{"formula": "LaMg4Ge3", "sg": "P4/mmm", "xc": "DFT-r2SCAN", "ΔE_f [eV/atom]": -0.49}
{"formula": "MgHfF6", "sg": "C2/m", "xc": "SevenNet-0 (machine-learned potential)", "remark": "doubtful", "ΔE_f [eV/atom]": -3.74}
{"formula": "MoRu3Al2", "sg": "P4/mmm", "xc": "DFT-PBEsol", "remark": "without LO-TO splitting", "highest-frequency Γ mode without LO–TO splitting [cm^-1]": 350}
{"formula": "Ni3S", "sg": "Cmcm", "case": "+4.5% biaxial (001) strain at constant perpendicular cell length", "xc": "DFT-r2SCAN", "remark": "without LO-TO splitting", "highest-frequency Γ mode without LO–TO splitting [cm^-1]": 362}
{"formula": "K2RbBiF6", "sg": "R3", "case": "+3% biaxial (11-20) strain at constant perpendicular cell length", "xc": "DFT-r2SCAN", "nearest-neighbor distance averaged over all atoms [Å]": 2.405, "minimum first-shell distance around K [Å]": 2.655, "maximum distance from K to its first-shell neighbors [Å]": 2.777}
{"formula": "Sn2SiGe4C", "sg": "Cm", "xc": "DFT-r2SCAN", "ΔE_f [eV/atom]": 0.35}
{"formula": "AuSn2In", "sg": "I4/mmm", "case": "in the AuAg2In lattice", "xc": "DFT-HSE06", "average DOS within approximately ±0.2 eV of the Fermi level [states/eV per atom]": 0.324}
{"formula": "Mg2CdZnO4", "sg": "P3m1", "xc": "PBEsol+D3(BJ)", "V/N [Å³ per atom]": 12.8}
{"formula": "NbS2F2", "sg": "P-1", "case": "at a pressure of 2 GPa", "xc": "HSE06+D3(BJ)", "computed minimum vertical band gap [eV]": 2.697}
{"formula": "K2LiScI2Br4", "sg": "I4/m", "case": "under biaxial strain of +0.75% in the (110) plane", "xc": "DFT-r2SCAN", "strain energy [meV per atom]": 0.366, "⟨σ_∥⟩ (tension positive) [GPa]": 0.239}
{"formula": "YSc2In2N5", "sg": "C2/m", "xc": "DFT-PBEsol", "directionally averaged hole effective mass (harmonic mean) [m_0]": 0.646, "Voigt–Reuss–Hill shear modulus [GPa]": 109.1, "isotropic Young's modulus in the Voigt–Reuss–Hill (VRH) scheme [GPa]": 273.7, "Poisson's ratio (Voigt–Reuss–Hill average)": 0.254, "isotropic aggregate V_P [km/s]": 7.177}
{"formula": "Ni5PtCu4Ga2", "sg": "C2/m", "xc": "DFT-PBEsol", "V/N [Å³ per atom]": 11.6}
{"formula": "Ta3Be2", "sg": "P4/mbm", "case": "in the Ta3B2 lattice", "xc": "DFT-r2SCAN", "average DOS within approximately ±0.2 eV of the Fermi level [states/eV per atom]": 0.743}
{"formula": "GaAl3Sb3As", "sg": "Pmm2", "case": "+1.5% biaxial (100) strain at constant perpendicular cell length", "xc": "PBE0-1/3", "lowest ω_opt(Γ) (< 0 if imaginary) [cm^-1]": 69.05}
{"formula": "La2PdIrAl4", "sg": "Amm2", "xc": "DFT-r2SCAN", "remark": "without LO-TO splitting", "highest-frequency Γ mode without LO–TO splitting [cm^-1]": 346}
{"formula": "MgAl2TiO6", "sg": "R3", "case": "uniaxial [0001] strain of -1.2%", "xc": "DFT-HSE06", "computed minimum vertical band gap [eV]": 5.371, "strain energy [meV per atom]": 1.384, "uniaxial stress σ (positive in tension) [GPa]": -3.991}
{"formula": "SrHfV2O8", "sg": "C2/m", "case": "uniaxial [001] strain of +1.5%", "xc": "DFT-PBEsol", "strain energy [meV per atom]": 0.864, "uniaxial stress σ (positive in tension) [GPa]": 1.208}
{"formula": "CdIn2GeO6", "sg": "R-3", "xc": "DFT-r2SCAN", "directionally averaged hole effective mass (harmonic mean) [m_0]": 1.617}
{"formula": "Rb2NbSeCl5", "sg": "I4mm", "case": "at a pressure of 4 GPa", "xc": "DFT-HSE06", "computed minimum vertical band gap [eV]": 2.334}
{"formula": "Ba2MgSb2", "sg": "P-3m1", "xc": "r2SCAN-L", "ΔE_f [eV/atom]": -0.78}
{"formula": "HfZrSe2Te2", "sg": "C2/m", "xc": "HSE06+D3(BJ)", "lowest ω_opt(Γ) (< 0 if imaginary) [cm^-1]": 55.70}
{"formula": "cubic perovskite BaNbO3", "sg": "Pm-3m", "experiment": "volume 13.18 Å³/atom (diffraction)", "xc": "DFT-PBEsol", "V/N [Å³ per atom]": 13.6}
{"formula": "Cu4Ge2SeSTe4", "sg": "Cm", "xc": "HSE12s+SOC", "average DOS within approximately ±0.4 eV of the Fermi level [states/eV per atom]": 0.150, "enthalpy of mixing ΔH_mix from the Imm2 end members Cu2GeSeTe2 and Cu2GeSTe2 [meV per atom]": 1.256}
{"formula": "W2AlC", "sg": "P63/mmc", "xc": "r2SCAN+D3(BJ)", "average DOS within approximately ±0.2 eV of the Fermi level [states/eV per atom]": 0.654}
{"formula": "SrIrNiP2", "sg": "I-4m2", "xc": "DFT (LDA)", "average DOS within approximately ±0.2 eV of the Fermi level [states/eV per atom]": 0.769}
{"formula": "TiBiS2", "sg": "P-6m2", "xc": "TM", "average DOS within approximately ±0.2 eV of the Fermi level [states/eV per atom]": 0.490, "mean Fermi velocity ⟨v_F⟩ [10⁵ m/s]": 4.916, "near-E_F spin polarization [%]": -7.66, "largest on-site spin moment [μ_B]": 0.504}
{"formula": "Y3InN", "sg": "Pm-3m", "xc": "DFT (LDA)", "V/N [Å³ per atom]": 20.9}
{"formula": "WRu", "sg": "Pm-3m", "xc": "DFT-PBEsol", "remark": "doubtful", "net magnetization [μB/atom]": 0.35}
{"formula": "Co4Pt", "sg": "Immm", "xc": "PBEsol+DMFT", "long-time d-shell moment in the paramagnet (maximum over sites) [μ_B]": 1.046, "largest instantaneous d-shell magnetic moment [μ_B]": 1.714, "quasiparticle mass renormalization": 2.659}
{"formula": "HfZrCSb", "sg": "P-6m2", "xc": "DFT-PBEsol", "average DOS within approximately ±0.2 eV of the Fermi level [states/eV per atom]": 0.473, "Voigt–Reuss–Hill shear modulus [GPa]": 66.64, "isotropic Young's modulus in the Voigt–Reuss–Hill (VRH) scheme [GPa]": 174.1, "stiffness matrix element C11 [GPa]": 200.4, "stiffness matrix element C12 [GPa]": 122.7, "stiffness matrix element C13 [GPa]": 113.3}
{"formula": "Ti2MoPt", "sg": "Fm-3m", "xc": "vdW-DF2", "average DOS within approximately ±0.2 eV of the Fermi level [states/eV per atom]": 0.470, "mean Fermi velocity ⟨v_F⟩ [10⁵ m/s]": 3.305}
{"formula": "LuSc2AlO6", "sg": "R3", "xc": "MACE-MPA-0 (machine-learned potential)", "B_0 [GPa]": 179}